First-principles data

YN (P63/mmc), started as NiAs type / GW (G0W0 from PBE) / calculated band gap 0.9 eV; vs expt.: YN (Fm-3m): band gap = 1.5 eV
CoB (Pnma), +2% uniaxial strain along [100] / DFT (r2SCAN) / calculated band gap 0.0 eV; vs expt.: unstrained CoB (Pnma): band gap = 0 eV (a metal, no gap)
Mg₃PH₃ (Pm3̄m) / DFT (LDA) / lowest optical phonon at the zone centre (negative if imaginary) -232.3 cm⁻¹
SrCeH₆ (R3̄m), +3.38% shear strain between [0001] and [1-100] / DFT (PBEsol) / largest spin moment on one atom 0.146 μB / energy relative to the unstrained cell 1.385 meV/atom / shear stress 1.323 GPa
La₂MnFeO₆ (R3̄), +2% uniaxial strain along [0001], other dimensions held / DFT (LDA) (remark: not the ground state) / net moment 0.1 μB/atom
B1 yttrium monoantimonide / DFT (PBEsol) / Poisson's ratio (Hill average) 0.264 / longitudinal speed of sound in a polycrystal 4.325 km/s / transverse speed of sound in a polycrystal 2.450 km/s / elastic Debye temperature 265.1 K / mean Fermi velocity 7.474 10⁵ m/s
cuprite (red copper oxide) / LDA+U / elastic constant C11 130.6 GPa / elastic constant C12 124.7 GPa / elastic constant C44 -1.72 GPa; vs expt.: C11 = 121 GPa, C12 = 100.3 GPa (pulse-echo), C44 = 10.9 GPa (4 K, ultrasonic pulse echo)
Ge₂Sn₂S₃Se (Pm), at 2 GPa / DFT (PBEsol) / volume 21 Å³/atom
ordered Sn₀.₇₅Si₀.₂₅ (P4̄m2), -1.5% biaxial strain in the (100) plane / DFT (LDA) / volume 29 Å³/atom
ZrSnSe₄ (Imma) / MACE-MPA-0 (machine-learned potential) / shear modulus (Hill average) 14.20 GPa / Young's modulus (Hill average) 35.92 GPa
ordered Ta₀.₄Nb₀.₆C (Immm), +1.5% uniaxial strain along [100], other dimensions held / PET-OMAD-S (machine-learned potential) / energy relative to the unstrained cell 3.492 meV/atom / uniaxial stress, positive in tension 6.677 GPa
germanium(II) selenide, freestanding sheet, -1.5% biaxial strain in its plane / DFT (PBEsol) / ionization energy 4.0 eV
wurtzite boron monophosphide, +1% biaxial strain in the (0001) plane, other dimensions held / GFN1-xTB (tight binding) (remark: doubtful) / mean electron mass 0.58 m_e; vs expt.: unstrained BP (zincblende, F-43m): electron mass = 0.67 m_e (300 K)
IrCo2Ga3 (P4/mmm), at 3 GPa / PET-OMat-S (machine-learned potential) / volume 13 Å³/atom
ordered Al₀.₂₅In₀.₇₅N (Cm) / DFT (r2SCAN) / volume 14 Å³/atom
ordered Hf₀.₅Ti₀.₅Si (Cmmm) / DFT (PBEsol) (remark: doubtful: it includes the strain energy of another functional's geometry) / energy of formation -0.6 eV/atom
ordered Sc₀.₅In₀.₅N (R3̄m), +1.5% uniaxial strain along [1-100] / HSE06+D3(BJ) (remark: doubtful: it includes the strain energy of another functional's geometry) / energy relative to the unstrained cell 10.43 meV/atom
Y₂Sc₂GaN₅ (R3m) / DFT (PBEsol) (remark: doubtful: it includes the strain energy of another functional's geometry) / energy of formation -1.5 eV/atom
Au₂Cu₂SnSb (I4mm) / DFT (r2SCAN) / density of states within about 0.2 eV of the Fermi level 0.294 states/eV per atom
Ga5P2As3 (R3m) / DFT (PBEsol) / energy of formation -0.3 eV/atom
MnFePd₃Ni₃ (P4̄m2), +1% biaxial strain in the (001) plane, other dimensions held / PET-OMat-S (machine-learned potential) / energy relative to the unstrained cell 2.835 meV/atom / mean in-plane stress, positive in tension 3.373 GPa
CsScCl₄ (P4₂/nmc), +2% biaxial strain in the (001) plane / PET-MAD-S 1.6 (machine-learned potential) / volume 40 Å³/atom
LiI (P63mc), -2.25% biaxial strain in the (0001) plane, other dimensions held / DFT (PBE) / calculated band gap 4.6 eV; vs expt.: LiI (P63mc): optical gap = 6.12 eV (film, exciton spectrum)
Tl3AsSe2S (Cm), +1.6% uniaxial strain along [001] / DFT (PBE) / lattice constant a 7.845 Å / lattice constant b 10.06 Å / lattice constant c 6.473 Å / density 6.661 g/cm³ / mean distance to the nearest neighbour 2.640 Å / shortest distance from Tl to its first shell of neighbours 3.002 Å